First-principles data

Task: estimate the r2SCAN+rVV10 result for orthorhombic Mg<sub>2</sub>CrBi (Cmmm).
Answer: density 5.88 g cm⁻³, decomposition energy (negative if stable) 69 meV/atom, atomization energy per atom 2.61 eV/atom and electronic density of states at the Fermi level N(E<sub>F</sub>) 0.19 per eV per atom

Q: What does r2SCAN+DMFT at 600 K with a fixed double counting, paramagnetic give for CoPd5Sb3 (Amm2) (double counting: fixed, bands: r2scan, kelvin: 600)?
A: The energy gap from paramagnetic DMFT is 0.0 eV, the correlation-induced mass enhancement calculated with DMFT is 1.10, the maximum persistent local moment μ<sub>loc</sub> (one Cartesian component, paramagnetic DMFT) is 0.10 μ_B and the largest instantaneous local magnetic moment along one axis from DMFT is 1.36 μ_B.

Q: What does DFT (r2SCAN) give for orthorhombic ZrMnGe (Pnma)?
A: The magnetization M is 0.0 μB per atom.

Task: estimate the DFT (r2SCAN) result for rhombohedral UNb<sub>3</sub> (R-3m).
Answer: formation energy 0.1 eV/atom

Task: estimate the DFT (r2SCAN) result for triclinic TiCu<sub>3</sub>Au<sub>2</sub> (P-1).
Answer: magnetization M 0.0 μB per atom

Q: What does DFT (r2SCAN) give for Ca3RuCu2 (Cmcm)?
A: The average volume per atom is 23 Å3/atom.

Task: estimate the hybrid DFT (HSE06) result for monoclinic BiNbReO<sub>6</sub> (Pc).
Answer: largest site-resolved magnetic moment 1.30 μ_B, μ_0M_s 0.00 T and magnetic energy difference ΔE = E<sub>other</sub> − E<sub>FM</sub> (lowest-energy other order) -113 meV per magnetic atom

Q: What does DFT (r2SCAN) give for the (10-13) surface of hexagonal LaPd<sub>5</sub> (P6/mmm)?
A: The electron work function is 4.2 eV.

Q: What does DFT (r2SCAN) give for monoclinic MnZr<sub>3</sub>N<sub>5</sub> (P2<sub>1</sub>/c)?
A: The formation energy is -1.5 eV/atom.

Task: estimate the DFT (r2SCAN) result for orthorhombic Y<sub>2</sub>Cr<sub>3</sub>Si<sub>4</sub> (Cmcm).
Answer: average volume per atom 17 Å3/atom

Q: What does DFT (r2SCAN) give for YMnO4 (I41/amd)?
A: The formation energy is -2.6 eV/atom.

Task: estimate the r2SCAN+rVV10 result for BiMoSbSe5 (P1).
Answer: average volume per atom 27 Å3/atom

Task: estimate the DFT (r2SCAN) result for monoclinic ZnScNb<sub>2</sub>N<sub>5</sub> (Cm).
Answer: density 5.47 g cm⁻³, decomposition energy (negative if stable) 121 meV/atom and atomization energy per atom 5.78 eV/atom

Task: estimate the DFT (r2SCAN) result for hexagonal HfMnZn<sub>2</sub> (P6<sub>3</sub>mc).
Answer: computed band gap 0.0 eV

In experiments on Ni3Se4 (C2/m), the band gap is 0 eV (metallic, no gap).
Task: estimate the r2SCAN+DMFT at 600 K with a fixed double counting, paramagnetic result for spinel Ni<sub>3</sub>Se<sub>4</sub> (double counting: fixed, bands: r2scan, kelvin: 600).
Answer: energy gap from paramagnetic DMFT 0.0 eV, correlation-induced mass enhancement calculated with DMFT 1.31, DMFT Sommerfeld coefficient C<sub>el</sub>/T per formula unit 14.3 mJ/(mol K²), maximum persistent local moment μ<sub>loc</sub> (one Cartesian component, paramagnetic DMFT) 0.14 μ_B and largest instantaneous local magnetic moment along one axis from DMFT 1.11 μ_B

Q: What does DFT (r2SCAN) give for KInSe2 (R-3m)?
A: The density is 4.73 g cm⁻³, the decomposition energy (negative if stable) is 56 meV/atom and the atomization energy per atom is 3.13 eV/atom.